| Compound | Space group | System | measured | Method | Result |
|---|---|---|---|---|---|
| YGaN2 | P3m1 | - | - | LDA | volume 14.2 Å^3/atom |
| rock-salt NaBr | - | - | shear modulus = 11.4 GPa, Young's modulus = 28 GPa (cubic, 293 K, polycrystalline average calculated from single-crystal elastic data), C11 = 40.37 GPa (single crystal, 298 K), C12 = 9.95 GPa (single crystal, 240 K), C44 = 10 GPa | PBEsol | VRH shear modulus G 12.16 GPa; Hill-averaged Young's modulus 30.71 GPa; C11 45.62 GPa; C12 9.52 GPa; C44 9.29 GPa; Γ-point frequency of the computational cell's topmost phonon branch 151.3 1/cm |
| rock-salt RbCl | Fm-3m | - | band gap = 8.5 eV (rock salt, mostly low-temperature values) | PBE0@PBE | computed Eg^dir 7.097 eV |
| sinoite (Si2N2O) | - | external pressure of 8 GPa | Si2N2O (Cmc21): a = 8.871, b = 5.491, c = 4.85 Å (diffraction, on the paper's own axes); Si2N2O (sinoite, Cmc21) at ambient pressure: density = 2.84 g/cm³ (calculated density) | PBEsol | length of lattice vector a 8.748 Å; b 5.341 Å; lattice constant c 4.766 Å; ρ_calc 2.989 g cm⁻³; mean nearest-neighbour (NN) spacing 1.660 Å; distance from oxygen to the closest atom in its first coordination shell 1.626 Å |